| Formula | Space group | System | experiment | Method | Remark | Result |
|---|---|---|---|---|---|---|
| GaN(0001) with NH2 on three of every four top Ga atoms and NH3 on the fourth, with adsorbed HCl | - | coverage 0.95 per nm², reacted: split into Cl (unbound) and H (on N), 1 Cl-H bond opened | - | RPBE-D3//r2SCAN+rVV10 | not checked against measurements; the slab has an unscreened polarization field; other products may be lower | reactive adsorption energy from the gas (negative if exothermic) -1.09 eV |
| free-standing Hf0.5Zr0.5O2 slab (parent phase: polar orthorhombic Pca21, orientation: (001), cation layers: 6) | - | polar axis c, Hf and Zr in alternate planes, 1×2 cell, with 2 × (OH⁻ added on the positive face and H⁺ added on the negative face), doped with 1 Si for Hf per 53 Å² cell, dopants in the outermost cation layer at the polarization's positive face | - | r2SCAN on r2SCAN+rVV10 geometries | not checked against measurements | solution energy (taking up α-cristobalite and giving off monoclinic HfO2) 0.184 eV per Si |
| C | Fd-3m | Ge on C's site next to a vacancy of C, net spin 2 μB at charge 0 and 1 μB at charge -1 | - | HISS | this method missed its lab check | transition level above valence band (0/-1) 2.23 eV; transition level below conduction band (0/-1) 3.79 eV |
| amorphous SiO2 with 4.1 OH/nm² | - | reaction [C2H3O2]* + HfCp2Cl2 → Cl* + [C2H3O2]Hf(C5H5)2Cl (HfCp2Cl2 = dichlorobis(cyclopentadienyl)hafnium) at a full inhibitor layer of acetic acid (bound by AcOH + OH* → C2H3O2* + H2O; 3.4 per nm²), less one molecule per cell,, surface cell area 1.45 nm² | - | r2SCAN+rVV10 | not checked against measurements; one patch of a glass that a learned potential made; the slab has a lower form | transition-state energy (relative to the separated reactants) 1.48 eV; activation barrier (from the adsorbed state) 2.43 eV; reaction energy (from the separated reactants to the adsorbed products) -0.19 eV; reaction energy (from the separated reactants to the separated products) 0.44 eV |
| zinc-blende boron phosphide | F-43m | Co substituting for B (Co_B) | - | r2SCAN with HSE06 band edges | this method missed its lab check on levels | zero phonon line (electron capture at charge +1) 1.22 eV |
| tetragonal (P42/nmc) Hf0.5Zr0.5O2:La with La at a cation-site fraction of 6.25% and compensating V_O at an O-site fraction of 1.56% | - | epitaxially strained to the (111) plane of the polar phase at -1% biaxial strain, in its own lowest-energy orientation, single Hf15Zr15La2O63 SQS | - | DFT-LDA | not checked against measurements; the tetragonal cell is distorted, and is tetragonal only on average | mean optical permittivity 5.33 |
| bixbyite indium oxide | - | In vacancy (V_In), charge 0, spin 1/2, on the In site with 6 O at a mean 2.19 Å, about C2 symmetry, nucleus: In with 6 O at 2.11 to 2.22 Å, 4.83 Å from the atom with the most spin, mean of 2 alike | - | DD-PBE0 on HSE06 geometries | the isotropic part lacks core polarization | isotropic ¹¹⁵In hyperfine coupling a -2.75 MHz; axial ¹¹⁵In hyperfine coupling b (A∥ = a + 2b) 0.67 MHz |
| a-InGaZnO4 | - | Ga atom (bonded to 4 O; 2.25 Å from the defect) at interstitial H (charge -1; as a hydroxyl; nearest metals Ga at 2.2 Å, Ga at 2.5 Å, Ga at 2.7 Å, Zn at 2.8 Å and In at 3.0 Å) | - | HSE06 on r2SCAN geometries | such values missed their lab check; a learned potential made the glass; metals trap two of the electrons, and in HSE06 such forms are almost never as stable as charge +1; includes a lasting rearrangement of the glass | quadrupole coupling C_Q of ⁷¹Ga 14.2 MHz |
| amorphous In-Ga-Zn oxide (In:Ga:Zn = 5:1:6) | - | O atom (bonded to 1 In, 2 Ga and 1 Zn; 2.88 Å from the defect) at an O vacancy holding one H (charge -1; as H on metal; the missing O was bonded to 1 In, 1 Ga and 1 Zn; nearest metals Ga at 1.8 Å, Zn at 2.1 Å, In at 2.7 Å, In at 3.0 Å and Zn at 3.0 Å) | - | r2SCAN meta-GGA | such values missed their lab check; a learned potential made the glass; it may ionize in a larger cell; metals trap two of the electrons, and in HSE06 such forms are almost never as stable as charge +1; includes a lasting rearrangement of the glass | quadrupole coupling C_Q of ¹⁷O 2.87 MHz; field-gradient asymmetry η 0.43 |
| Ti(OMe)4 adsorbed on bare CoSi2(111), ending in a Si-Co-Si trilayer | - | coverage 0.91 per nm², intact | - | vdW-DF2 | - | shortest bond from adsorbate Ti to surface Co 2.58 Å |
| orthorhombic tungsten monoboride | - | - | - | r2SCAN + spin-orbit coupling | not checked against measurements | electron-phonon coupling constant λ 0.701; transport electron-phonon coupling constant λ_tr (along a) 0.745; transport electron-phonon coupling constant λ_tr (along b) 0.680; transport electron-phonon coupling constant λ_tr (along c) 0.788; logarithmic average phonon energy ω_log 23.4 meV |
| amorphous HfO2 with 6.7 OH/nm² | - | reaction [C4H10N]* + Hf(NMe2)4 → NMe2* + [C4H10N]Hf(NMe2)3 (Hf(NMe2)4 = tetrakis(dimethylamido)hafnium) at a full inhibitor layer of butylamine (bound by BuNH2 + OH* → C4H10N* + H2O; 4.2 per nm²), less one molecule per cell,, surface cell area 1.19 nm² | - | ωB97M-V//r2SCAN+rVV10 | not checked against measurements; from a constrained structure, not a true saddle; one patch of a glass that a learned potential made; the constraint may raise the top; the products lie above the transition state | transition-state energy (relative to the separated reactants) -0.42 eV |
| Al3Sc (scandium trialuminide) | Pm-3m | free-standing 1.73 nm diameter [100] nanowire, Al42Sc14 per period, 56 atoms in total | - | PBEsol on rescaled r2SCAN geometries | - | density of states at the Fermi level 0.257 states/(eV atom) |
| phenol adsorbed on bare Cu(111) | - | coverage 1.14 per nm², intact | - | r2SCAN+rVV10 | - | shortest bond from adsorbate C to surface Cu 2.54 Å; largest change in C-O bond length on adsorption -0.013 Å; largest change in C-C bond length on adsorption 0.010 Å |
| amorphous indium gallium zinc oxide with an atomic ratio of In:Ga:Zn = 1:1:2 | - | O atom (bonded to 1 In and 3 Zn; 3.85 Å from the defect) at an O vacancy holding one H (charge -1; as H on metal; the missing O was bonded to 1 In and 2 Zn; nearest metals Zn at 1.9 Å, Zn at 2.3 Å, Zn at 2.9 Å, In at 2.9 Å and Zn at 3.3 Å) | - | r2SCAN meta-GGA | not checked against measurements; a learned potential made the glass; it may ionize in a larger cell; metals trap two of the electrons, and in HSE06 such forms are almost never as stable as charge +1; includes a lasting rearrangement of the glass; without the cell's charged background, about 0.2 eV higher per unit of positive charge; with the core hole its sign may differ | initial-state O 1s binding-energy shift (relative to its element's mean in the defect-free film) 0.78 eV; initial-state O 1s binding-energy shift (relative to the same atom without the defect) 0.28 eV |
| a-Ga2O3 | - | O atom (bonded to 3 Ga at 1.81 to 1.90 Å), defect-free quenched configuration #4 | - | LAK on r2SCAN geometries | such values missed their lab check; a learned potential made the glass | quadrupole coupling C_Q of ¹⁷O 4.85 MHz |
| gaseous RuO4 | - | name: ruthenium tetroxide | - | r2SCAN-D4//ωB97X-D3(BJ) | not checked against measurements; the double hybrid and the other functionals disagree | adiabatic ionization energy 12.08 eV; anion vertical detachment energy 2.77 eV |
| decomposition of adsorbed Al(CH3)3Cl to adsorbed Al(CH3)2Cl and adsorbed CH3 on the Rh(211) surface | - | - | - | rev-vdW-DF2 | - | Al-C distance in the transition state (breaking bond) 2.70 Å; magnitude of the transition state's imaginary frequency (rigid slab) 79 cm-1; net Bader charge on the adsorbate in the transition state -0.15 e; zero-point correction to the forward barrier 0.03 eV |
| vacancy of O at the head-to-tail 90° domain wall on (101) in tetragonal PbTiO3 | - | defect of charge +2 located at (0.5, 0, 0.5) in the paraelectric parent cell, one per 89 Å² of wall area | - | LDA on r2SCAN+rVV10 geometries | not checked against measurements; the periodic cell distorts the wall's potential step; uncorrected for its images' field, which can attract the wall | binding energy to the wall (positive if they attract) 0.273 eV; size of its energy difference between the two domains 0.008 eV |
| Pd3Bi2S2 | C2/m | r2SCAN structure, axes c < b < a | - | r2SCAN + spin-orbit coupling | - | product ρλ of resistivity and mean free path (constant mean free path, from the conductivity's mean over directions) 28.9 ×10⁻¹⁶ Ω m² |
| free pair of neutral gallium and gold atoms | - | lowest state found, E(AB) − E(A) − E(B) | - | scalar-relativistic r2SCAN | not checked against measurements | interaction energy (0.8 Å apart) 505.0 eV; interaction energy (0.9 Å apart) 310.4 eV; interaction energy (1 Å apart) 195.1 eV; interaction energy (1.1 Å apart) 123.3 eV; interaction energy (1.2 Å apart) 77.26 eV; interaction energy (1.3 Å apart) 47.72 eV |
| gas-phase reaction CH2Br2 → CHBr2 + H | - | - | - | a collision-limit estimate on r2SCAN-D4//PBE0-D3(BJ) | not checked against measurements | log10 of an upper bound on the high-pressure rate constant in s⁻¹ (200 °C) -25.1; log10 of an upper bound on the high-pressure rate constant in s⁻¹ (300 °C) -17.7; log10 of an upper bound on the high-pressure rate constant in s⁻¹ (400 °C) -12.4 |
| Sb (antimony) | Pm-3m | - | a = 3.16 Å (diffraction) | r2SCAN meta-GGA | without dispersion, so weakly bound layers or chains may lie too far apart; the lattice has imaginary phonons at 295 K in one or more functionals | lattice constant a 3.087 Å |
| surface reaction AlH2(ads) + NiCl2(ads) → AlH2Cl(ads) + NiCl(ads) on Al/Ni-terminated NiAl(110) | - | - | - | optB88-vdW//rev-vdW-DF2 | this method puts whole depositions too far uphill | reaction energy (each species adsorbed separately) -0.37 eV |